First-principles data

AsTe (Fm-3m, No. 225) by PET-OMAD-S (machine-learned potential) => E_f 0.05 eV per atom
Ti2Fe7 (Fmmm, No. 69) by MACE-MPA-0 (machine-learned potential) => E_f -0.15 eV per atom
CoGe2 (I4/mcm) by DFT (PBEsol) => E_f -0.22 eV per atom
Ti4AlC2O (P-6m2, No. 187) by DFT (r2SCAN) => E_f -1.42 eV per atom
SbSeBr (P3m1, No. 156) by RPA@r2SCAN => E_f -0.46 eV per atom
rutile-type PdF2, Pnnm before geometry optimization by DFT (PBEsol) => E_f -1.02 eV per atom; vs experiment: formation enthalpy -495 kJ/mol, or -1.71 eV per atom (at 298 K, by solution calorimetry)
AgCuIn2Te4 (I-42m, No. 121) by DFT (r2SCAN) => E_f -0.37 eV per atom
HfMoSe4 (P-3m1, No. 164) by optB88-vdW => E_f -0.86 eV per atom
In7P2As2Sb3 (R3m, No. 160) by DFT (PBEsol) => E_f -0.10 eV per atom
Fe4Co4SiGe3 (Cm) by PET-OMat-S (machine-learned potential) => E_f -0.19 eV per atom
Pb3Zn2Se2Te3 (Imm2) by DFT (r2SCAN) => E_f -0.41 eV per atom
TaMo4S6Se4 (P3m1) by r2SCAN+rVV10 => E_f -0.73 eV per atom
KRuO3 (P21/c, No. 14) by DFT (LDA) (remark: doubtful: it includes the strain energy of another functional's geometry) => E_f -1.43 eV per atom
NbPd2 (Immm) by DFT (PBEsol) => E_f -0.46 eV per atom
Co4Ni3Ir (P2/m, No. 10) by vdW-DF2 (remark: doubtful: it includes the strain energy of another functional's geometry) => E_f 0.13 eV per atom
LaBi3Mo4N12 (C2, No. 5) by vdW-DF3-opt2 => E_f -0.27 eV per atom
CaMgAuSi2 (I-4m2) by MACE-MPA-0 (machine-learned potential) => E_f -0.47 eV per atom
CrFe5Pt (R3m, No. 160) by SOGGA11 (remark: doubtful: it includes the strain energy of another functional's geometry) => E_f 0.12 eV per atom
K2N2F (C2/m, No. 12) by DFT (LDA) (remark: doubtful: it includes the strain energy of another functional's geometry) => E_f -1.34 eV per atom
Cu12In3Sn (P4/mmm) by DFT (LDA) (remark: doubtful: it includes the strain energy of another functional's geometry) => E_f 0.07 eV per atom
Rb3AgH4 (Imm2, No. 44) by DFT (LDA) (remark: doubtful: it includes the strain energy of another functional's geometry) => E_f -0.21 eV per atom
LiO (Fm-3m, No. 225) by DFT (PBEsol) => E_f -0.96 eV per atom; vs experiment: Li2O2 (hexagonal, P63/mmc): formation enthalpy -632.62 kJ/mol (298 K)
ordered In0.6Ga0.4Sb (C2/m, No. 12) by DFT (PBEsol) => E_f 0.02 eV per atom
Ti3Te4 (R-3m, No. 166) by hybrid DFT (HSE06) (remark: doubtful: it includes the strain energy of another functional's geometry) => E_f -0.54 eV per atom
LaPt3B (P4mm) by DFT (r2SCAN) => E_f -0.98 eV per atom
Cd6S2Se3Te (Pm, No. 6) by PET-MAD-S 1.6 (machine-learned potential) => E_f -0.74 eV per atom
Sc4FeZn3 (P4/mmm, No. 123) by DFT (r2SCAN) => E_f -0.29 eV per atom
Pu4BiP3 (Pm-3m, No. 221) by PET-OMat-S (machine-learned potential) => E_f -0.89 eV per atom
TiRhAgSn (F-43m, No. 216) by RPA@r2SCAN => E_f -0.38 eV per atom
KTlBa2Br6 (R3, No. 146) by SCAN (remark: doubtful: it includes the strain energy of another functional's geometry) => E_f -2.15 eV per atom
LiGaSe2 (I-42d) by hybrid DFT (HSE06) => E_f -1.05 eV per atom
Ba2Cu2Cr2TeS5 (Pm, No. 6) by DFT (PBEsol) => E_f -0.98 eV per atom